First-principles data

RhCdZn [P4/mmm] was studied in r2SCAN meta-GGA, where its net magnetic moment μ equals 0.00 μ_B/atom.
Within r2SCAN meta-GGA, Ba4HgGa [P4/mmm] is found to have a net magnetic moment μ of 0.00 μ_B/atom.
Mn2WP12 [C2/c] was studied in r2SCAN meta-GGA, where its E_f equals -0.32 eV atom⁻¹.
Tl2LaSrAs3 [P21/m] was studied in r2SCAN+rVV10, where its net magnetic moment μ equals 0.00 μ_B/atom.
Ca2CdP2 [Cmc21] was studied in r2SCAN, for one domain at 0 K, where its absolute c-axis piezoelectric strain coefficient d_33 equals 15.8 pC/N.
Mn5C2 [C2/c] was studied in r2SCAN meta-GGA, where its net magnetic moment μ equals 0.18 μ_B/atom.
monoclinic yttrium niobate was studied in r2SCAN meta-GGA, where its calculated smallest valence-to-conduction band separation at the same k-point equals 4.31 eV. Measurements on it find a band gap of 4.1 eV (powder, absorption edge and luminescence excitation).
HgLi2SiTe4 [I-4] was studied in r2SCAN+rVV10, where its mass per unit volume equals 5.13 g/cm³, its energy relative to competing phases equals 4 meV per atom and its E_coh per atom equals 2.87 eV atom⁻¹.
MgSb2O6 (magnesium antimonate) [P-31m] was studied in r2SCAN meta-GGA, where its net magnetic moment μ equals 0.00 μ_B/atom.
ZrCuNaSe3 [Pnma] was studied in HSE06 hybrid DFT, where its calculated band gap equals 1.04 eV. In experiments on it, the band gap is 1.0 eV (powder, diffuse reflectance).
OsNbSb [F-43m] (element: Sb) was studied in PBEsol, harmonic, where its Sb RMS thermal displacement per Cartesian direction at 298 K from PBEsol equals 0.061 Å.
Within r2SCAN meta-GGA, Li2MoOsAl4 [P4/mmm] is found to have an E_f of -0.23 eV atom⁻¹.
Within anisotropic Eliashberg theory in PBEsol, LuCuSn [P63mc] is found to have a superconducting critical temperature T_c (anisotropic Migdal–Eliashberg) of 0.0 K.
LuYAg2 [Fm-3m] was studied in r2SCAN meta-GGA, where its E_f equals -0.31 eV atom⁻¹.
Within DFT (PBEsol), Ag3Cs3As2 [R-3m] is found to have a net magnetic moment μ of 0.00 μ_B/atom.
Within r2SCAN meta-GGA, TlNi3CsSe2 [R-3m] is found to have a net magnetic moment μ of 0.00 μ_B/atom.
Within HSE06 hybrid DFT, KNO [P-1] is found to have a calculated band gap of 3.94 eV.
Within HSE06 hybrid DFT, ZnSiSbAs [Cc] is found to have an E_f of -0.14 eV atom⁻¹.
Rh3La2Si5 [Ibam] was studied in PBEsol, quasi-harmonic to first order, where its linear thermal expansivity α averaged from 300 K to 1000 K using the PBEsol functional equals 8.6 10⁻⁶/K, its average linear thermal expansion coefficient at 300 K (PBEsol) equals 7.9 10⁻⁶/K, its average Grüneisen parameter at 300 K (PBEsol) equals 1.54 and its (∂P/∂T)_V at 300 K from PBEsol equals 3.43 MPa/K.
NbIrBa2O6 [Fm-3m] (gap: HSE06, wavelength: 589, thickness: 500) was studied in an independent-particle absorption spectrum (r2SCAN+rVV10, shifted to HSE06's gap), where its calculated energy of the absorption threshold above the fundamental gap equals 0.69 eV, its difference in optical absorption threshold between polarizations equals 0.00 eV, its α(589 nm) equals 0.00 per μm, its theoretical maximum solar cell efficiency for a film 500 nm thick equals 1.1 %, its refractive index n (λ = 589 nm) equals 2.56 and its birefringence at 589 nm equals 0.000.
Cd2Ge3O8 [C2/m] (temperature: 300) was studied in Boltzmann equation in PET-MAD, on a structure that the potential relaxed and DFT didn't, where its mean lattice thermal conductivity κ_L at 300 K (BTE, machine learning potential) equals 7.11 W m-1 K-1, its largest eigenvalue of the κ_l tensor at 300 K (MLIP + BTE) equals 8.94 W m-1 K-1, its lattice thermal conductivity along the least conductive direction at 300 K (BTE, machine-learned potential) equals 6.02 W m-1 K-1, its κ_L,max/κ_L,min at 300 K (MLIP, BTE) equals 1.49, its average lattice thermal conductivity without isotope scattering at 300 K from the Boltzmann transport equation with a machine-learned interatomic potential equals 7.21 W m-1 K-1 and its mean frequency-normalised phonon linewidth at 300 K from MLIP-based Boltzmann transport equals 2.1 %.
IrTc3Hf2 [P63/mmc] was studied in r2SCAN meta-GGA, where its mass per unit volume equals 14.04 g/cm³, its energy relative to competing phases equals 66 meV per atom, its E_coh per atom equals 7.00 eV atom⁻¹ and its electronic density of states at the Fermi level N(E_F) equals 0.95 per eV per atom.
Within r2SCAN+rVV10, CaCl2 (calcium chloride) [R-3m] is found to have a mean atomic volume of 27.3 Å³ per atom. Experiment gives CaCl2 (Pnnm) a volume of 28.09 Å³/atom (diffraction).
ZnBiO3 [R3] was studied in HSE06 hybrid DFT, where its calculated band gap equals 2.17 eV.